α-Ta₂C; r²SCAN+rVV10; magnetic moment per atom 0.00 μB per atom
HoCoPd₆ (No. 225); DFT (r2SCAN) (remark: 4f moments left out; the magnetic order is undecided); magnetic moment per atom 0.37 μB per atom
KBi₂CuS₄ (No. 8); r²SCAN+rVV10; magnetic moment per atom 0.00 μB per atom
Ba₂ZnBr₆ (No. 225); DFT (r2SCAN); enthalpy of formation -1.94 eV atom⁻¹
Yb₂BeSi₂O₇ (No. 113); DFT (r2SCAN); mean linear thermal expansion coefficient at 300 K within the full quasi-harmonic approximation (r2SCAN) 8.2 ppm/°C; degree of cancellation of the positive thermal expansivity contribution by negative-γ phonon modes at T = 300 K (r2SCAN meta-GGA) 0.0 %
CaMg₄Ge₃ (No. 123), element: Ca; a learned potential, harmonic, on a structure that the potential relaxed and DFT didn't; lowest Γ-point optical phonon frequency from a machine-learned potential (negative if imaginary) 42 cm⁻¹; ω_max(Γ) (MLIP, no LO-TO splitting) 306 cm⁻¹; phonon ω_min over cell-doubling q (ML potential, < 0 if imaginary) 20 cm⁻¹; wavenumber of the largest imaginary mode from a machine-learned force field (written as negative, 0 if absent) 0 cm⁻¹; highest phonon wavenumber calculated with a machine-learning force field 322 cm⁻¹; MLIP-predicted mean phonon wavenumber 180 cm⁻¹
Ba₃B₂N₄ (No. 52); DFT (r2SCAN); enthalpy of formation -0.72 eV atom⁻¹
BaCdGe (No. 194); DFT (r2SCAN); V/N 30.6 Å³/atom [experiment: volume = 29.99 Å³/atom (diffraction)]
CsSnI₃ (No. 47); DFT (r2SCAN); effective mass of electrons 0.18 m_e
ZrSn₂ (No. 70); DFT-PBEsol; ω_log 14.2 meV; product λ⟨ω²⟩ of EPC constant and mean square phonon frequency 70 meV²
Rb2PbSnH2 (R3m); DFT (r2SCAN); density 4.47 g/cm³; energy above the convex hull of competing phases 56 meV per atom; cohesive energy per atom 2.24 eV atom⁻¹
ScZr₂Ga₂ (No. 127); a learned potential, harmonic, on a structure that the potential relaxed and DFT didn't; lowest Γ-point optical phonon frequency from a machine-learned potential (negative if imaginary) 108 cm⁻¹; ω_max(Γ) (MLIP, no LO-TO splitting) 246 cm⁻¹; phonon ω_min over cell-doubling q (ML potential, < 0 if imaginary) 48 cm⁻¹; wavenumber of the largest imaginary mode from a machine-learned force field (written as negative, 0 if absent) 0 cm⁻¹; highest phonon wavenumber calculated with a machine-learning force field 251 cm⁻¹; MLIP-predicted mean phonon wavenumber 161 cm⁻¹
Sr₈Al₁₂O₂₁Te₂ (No. 6); DFT (r2SCAN); energy above the convex hull of competing phases 50 meV per atom
hexagonal Rb₂GeF₆ (No. 186); DFT (r2SCAN); dh 1.5 pC/N; minimum principal strain per unit electric field along the polar axis -1.1 pC/N; max. piezoelectric shear coefficient d_shear 1.9 pC/N; maximum thickness-shear electromechanical coupling coefficient k² 0.1 %
TaMoN (No. 129); DFT (r2SCAN); V/N 12.3 Å³/atom [experiment: volume = 12.34 Å³/atom (diffraction)]
IrAs (No. 19), treated as non-magnetic; DFT (r2SCAN); theoretical VBM–CBM gap 0.00 eV